Simulation summary

Ga5 Hf1 Ti2 (I4mm, tetragonal); GGA-PBEsol (remark: without LO-TO splitting); highest zone-center phonon: 262 cm⁻¹
B1 Ga3 N1 P3 (Cm, monoclinic), lattice parameters set to Ga<sub>3</sub>BNAs<sub>3</sub> values; MACE-MPA-0 (machine-learned potential) (remark: without LO-TO splitting); highest zone-center phonon: 630 cm⁻¹
S5 Sb4 (P2<sub>1</sub>, monoclinic), pressurized to 1 GPa; MACE-MPA-0+D3(BJ) (machine-learned potential) (remark: doubtful: it relaxed to a cell whose proportions differ from the given one's by over 8%; without LO-TO splitting); highest zone-center phonon: 339 cm⁻¹
Ag1 Cu5 (P4/mmm, tetragonal), pressurized to 5 GPa; GGA-PBEsol (remark: without LO-TO splitting); highest zone-center phonon: 268 cm⁻¹
ordered Ca<sub>0.25</sub>Sr<sub>0.75</sub>S (P4/mmm, tetragonal), (100)-plane biaxial strain: -1.5%; r²SCAN (remark: without LO-TO splitting); highest zone-center phonon: 296 cm⁻¹
alpha-oxygen (O), pressurized to 3 GPa; DFT-LDA (remark: without LO-TO splitting); highest zone-center phonon: 1606 cm⁻¹
TiAg (Pmma), -2.4% biaxial strain in the (010) plane; EAM (force field) (remark: without LO-TO splitting); highest zone-center phonon: 265 cm⁻¹
S (Cmcm, orthorhombic); rev-vdW-DF2 (remark: without LO-TO splitting); highest zone-center phonon: 703 cm⁻¹; vs experiment: S (Fddd): highest zone-centre phonon 477 cm⁻¹ (the highest of the modes with A_g symmetry, below 20 K, by vibrational spectroscopy)
Ag1 O3 Ta1 (C2/m, monoclinic), (010)-plane biaxial strain: -1.6%; GGA-PBEsol (remark: without LO-TO splitting); highest zone-center phonon: 924 cm⁻¹
LaCoAs (I41md), on the lattice of LaRhAs; SevenNet-l3i5 (machine-learned potential) (remark: without LO-TO splitting); highest zone-center phonon: 173 cm⁻¹
In2BiTe (R-3m); DFT-LDA (remark: without LO-TO splitting); highest zone-center phonon: 117 cm⁻¹
C3 V2 W1 (Amm2, orthorhombic); PET-OMat-S (machine-learned potential) (remark: without LO-TO splitting); highest zone-center phonon: 610 cm⁻¹